| Formula | Space group | System | Method | Remark | Result | experiment |
|---|---|---|---|---|---|---|
| indium scandium aluminum nitride (In3ScAl2N6) | P31m | - | PET-OMat-S (machine-learned potential) | - | lowest optical phonon frequency at Γ (imaginary shown as negative) 133.2 cm⁻¹ | - |
| CaAuBi | F-43m | - | PBE+D3 | - | E_f -0.7 eV per atom | - |
| CdSiSb2 | P3m1 | at the lattice parameters of CdSiBi2 | r²SCAN | - | N(E) within ~0.2 eV of EF 0.398 states/eV per atom; average band velocity magnitude at EF 3.625 10⁵ m/s | - |
| Ca2Cr2O5 | Pbam | +2% biaxial strain in the (001) plane | HSE | not the ground state | calculated band gap 1.7 eV | - |
| In2PAs | P-4m2 | +2.4% biaxial strain in the (001) plane, other dimensions held | PBE+D3 | - | lowest optical phonon frequency at Γ (imaginary shown as negative) 72.19 cm⁻¹ | - |
| cubic perovskite TiBaO3 | - | 4 GPa, relaxed from I4/mcm | rigid-ion Morse (force field) | - | average volume per atom 13 Å^3/atom | TiBaO3 (Pm-3m) at ambient pressure: volume = 12.86 Å³/atom (diffraction) |
| cubic SnBaO3 | - | - | GGA-PBE | - | calculated band gap 0.3 eV | band gap = 3.0 eV |
| SnSSe | P-6m2 | on the lattice of MoSSe | PBE+D3(BJ) | - | mean NN distance 2.694 Å; average distance from the Sn site to its 6 nearest neighbors 2.694 Å | - |
| indium gallium aluminum oxide (InGa2AlO6) | Cm | ε_biax = +0.8% in the (001) plane | GGA-PBE | - | calculated band gap 1.6 eV | - |
| Au3Bi intermetallic | Pmmn | - | r²SCAN | - | N(E) within ~0.2 eV of EF 0.381 states/eV per atom | - |
| lead zirconium titanium oxide (Pb2ZrTiO6) | P4mm | uniaxial [001] strain of -3% | HSE03 | - | calculated band gap 3.5 eV | - |
| nickel cadmium oxide (NiCdO4) | Imma | - | LDA | - | average volume per atom 14 Å^3/atom | - |
| CaCu5-type Cu5Y | P6/mmm | ε_biax = -1% in the (0001) plane | optB88-vdW | doubtful: the average over energy may be far from the value at the Fermi level itself, and can even change the other way | N(E) within ~0.2 eV of EF 0.514 states/eV per atom | - |
| LaTi2BiO6 | R32 | - | r²SCAN | - | lattice parameter a 5.694 Å; lattice parameter c 13.06 Å; mass density 7.328 g cm⁻³; mean NN distance 2.092 Å; shortest La–X distance (X in the first shell) 2.435 Å; longest La–X distance (X = first-shell neighbor) 2.758 Å | - |
| Heusler InNi2Mg | - | ε_biax = +1.5% in the (001) plane | optB88-vdW | - | electronic DOS g(EF) 0.598 states/eV per atom; average band velocity magnitude at EF 5.824 10⁵ m/s; E(ε) − E(0) 2.037 meV atom⁻¹; direction-averaged in-plane stress σip (positive for tension) 1.377 GPa | - |
| tungsten molybdenum sulfide (W3MoS8) | P-6m2 | - | rVV10 | - | C13 12.89 GPa; C33 57.08 GPa; C44 14.18 GPa; Poisson's ratio νH in the Hill approximation 0.235 | - |
| zirconium vanadium carbide (ZrVC2) | C2/m | uniaxial [100] strain of -0.8% | r²SCAN | - | longest C–X distance (X = first-shell neighbor) 2.345 Å; mean transverse normal strain 0.241 % | - |
| In2CO | R3m | - | SevenNet-l3i5 (machine-learned potential) | - | average volume per atom 17 Å^3/atom | - |
| HgClI | P-4m2 | shear strain of +3% between the [100] and [001] directions | GW (G0W0 from PBE) | - | calculated band gap 1.5 eV | - |
| Ga2AlInSe6 | Cm | - | SevenNet-l3i5 (machine-learned potential) | - | Hill shear modulus 10.67 GPa; Hill Young's modulus EH 27.05 GPa; Poisson's ratio νH in the Hill approximation 0.268; speed of sound (longitudinal, polycrystalline) 2.674 km/s; speed of sound (shear waves, polycrystal) 1.506 km/s; ΘD (elastic) 167.0 K | - |
| lead niobium zirconium oxide (Pb2NbZrO6) | P4/mmm | ε_biax = -3% in the (001) plane | GGA-PBE | - | lattice parameter a 4.012 Å; lattice parameter c 8.465 Å; mass density 8.465 g cm⁻³; mean NN distance 2.184 Å; shortest O–X distance (X in the first shell) 2.006 Å; longest O–X distance (X = first-shell neighbor) 2.168 Å | - |
| Pd3Ta | I4/mmm | on the lattice of Pd3Cu | MACE-MPA-0 (machine-learned potential) | - | bulk modulus 314 GPa | - |
| AuSbTe2 | P3m1 | - | GGA-PBEsol | - | mass density 6.890 g cm⁻³; mean NN distance 2.770 Å; lattice parameter a 4.556 Å; average distance from the Sb site to its 4 nearest neighbors 3.006 Å | - |
| magnesium titanium oxide (Mg2TiO4) | Fd-3m | at the lattice parameters of Mg2SiO4 | GGA-PBE | - | mean NN distance 1.866 Å; average distance from the Ti site to its 4 nearest neighbors 1.809 Å | - |